formula  symmetry  system  measured  functional  remark  result
double perovskite MgLa2TiO6(010)  -  5.7 Å slab  -  PBE  -  IP 5.1 eV
CoGa3  P42/mnm  -  formation enthalpy = -118 kJ/mol (give or take 0.023, by high-temperature direct synthesis calorimetry)  MACE-MPA-0 (machine-learned potential)  -  formation energy per atom -0.3 eV atom⁻¹
LaCuOS  P4/nmm  (100) surface, 5.9 Å film  bulk LaCuOS (ZrCuSiAs type, P4/nmm): band gap = 3.1 eV  LDA  -  calculated band gap 0.9 eV
CoNiSi4  R-3m  Ru substituting for Co, 1 in 4  -  PBEsol  -  substitution energy E_sub 1.0 eV
o-zirconium ruthenium phosphide(001)  -  7.3 Å slab  -  PBEsol  -  nearest-neighbor distance averaged over all atoms 2.455 angstrom; slab thickness between the outermost nuclei 6.035 angstrom; shortest interatomic contact 2.328 angstrom
Pd2GeSi(010)  Pmc21  18.8 Å slab  -  PBE  -  nearest-neighbor distance averaged over all atoms 2.472 angstrom; slab thickness between the outermost nuclei 17.68 angstrom; shortest interatomic contact 2.378 angstrom
Hf2Zr2N3  R3m  neutral Hf vacancy (3-fold site), -0.8% biaxial strain in the (0001) plane of the ordered structure, 28-atom supercell, referenced to the pure elements  -  MACE-MPA-0 (machine-learned potential)  -  E_form 2.5 eV
In2GaSe3  -  free-standing 2D crystal  -  PBEsol  -  lattice parameter a 3.901 angstrom; lattice constant b 20.34 angstrom; nearest-neighbor distance averaged over all atoms 2.541 angstrom; thickness between the outermost atoms 5.350 angstrom; average distance between Ga and its 4 nearest neighbours 2.507 angstrom
Ge2Si3  C2/m  -  -  RPBE  doubtful: it includes the strain energy of another functional's geometry  formation energy per atom 0.0 eV atom⁻¹
LaYTa2O8  P2  -  -  PBEsol  -  ρ 7.736 g/cc; nearest-neighbor distance averaged over all atoms 1.992 angstrom; lattice parameter a 5.198 angstrom; lattice constant b 5.552 angstrom; c 5.378 angstrom; β angle of the conventional unit cell 96.99 degrees
bct C  I4/mmm  (101) surface, 8.6 Å film, hydrogen-capped  -  PBE  doubtful: it includes the strain energy of another functional's geometry  surface energy referenced to the bulk and molecular H2 -0.668 J/m2
In2SbAs  P-4m2  -  -  PW91  -  E_mix (ref. InSb and InAs, both F-43m) 20.77 meV/atom